C10H6F2N4 (P-1): calculated and measured properties

### Volume
| source | value | notes |
|---|---|---|
| r²SCAN+rVV10 | 9.9 Å³/atom | calculated |
| HSE06+D3 | 10.45 Å³/atom | calculated |
| r²SCAN+D4 | 10.14 Å³/atom | calculated |
| rVV10 | 10.08 Å³/atom | calculated |
| BEEF-vdW | 11.17 Å³/atom | calculated |
| experiment | 10.78 Å³/atom | 293 K, diffraction |